DFT results

crystal  space group  system  method  remark  result  measured
wurtzite CdSe  #186  (101̄0) biaxial strain, ε = +2%  PET-OMat-S (machine-learned potential)  -  E_strained − E_unstrained 4.896 meV/atom; mean in-plane normal stress in the tension-positive convention 1.279 GPa  -
Co₄Rh  #87  -  r²SCAN  -  average volume per atom 11.6 Å3/atom  -
Cd₂Ge  #225  -  r²SCAN+D3(BJ)  -  electronic DOS in a window of about ±0.2 eV centered on the Fermi energy 0.207 states/eV per atom; average vF 9.529 10⁵ m/s  -
In2Ga2AsP2Sb  P2  +2% biaxial strain in the (100) plane, other dimensions held  r²SCAN  -  average nearest-neighbor distance ⟨dNN⟩ 2.526 angstrom; shortest bond length from In to its first coordination sphere 2.606 angstrom; distance from indium to the furthest atom in its first coordination sphere 2.763 angstrom  -
NbRh  Pm-3m  on the lattice of MnRh  optPBE-vdW  without LO-TO splitting  highest phonon wavenumber at q = 0 (without LO–TO splitting) 156 cm⁻¹  -
Fe5Li  P4/mmm  -  GGA-PBEsol  doubtful  polycrystalline transverse sound velocity 2.278 km/s; Debye temperature ΘD from the average sound velocity 342.0 K  -
Cu₂NiO₄Si  #10  [001] axis strained uniaxially by +1.6%  MACE-MPA-0 (machine-learned potential)  without LO-TO splitting  highest phonon wavenumber at q = 0 (without LO–TO splitting) 697 cm⁻¹  -
A15 V3Si  Pm-3n  -0.8% uniaxial strain along [111]  r²SCAN  -  average volume per atom 12.8 Å3/atom  unstrained V3Si (Pm-3n): volume 13.15 Å³/atom (diffraction)
Al₅NbTi₂  #47  -  GGA-PBEsol  -  E_f -0.40 eV/atom  -
AlMo₃Ni₂  #156  -  HSE  -  E_f 0.22 eV/atom  -
AlAs₄GaIn₂  #160  -  PET-OMAD-S+D3(BJ) (machine-learned potential)  -  E_f -0.20 eV/atom  -
B₂HfRu₂  #139  external pressure of 4 GPa  r²SCAN  -  calculated E_gap 0.00 eV  -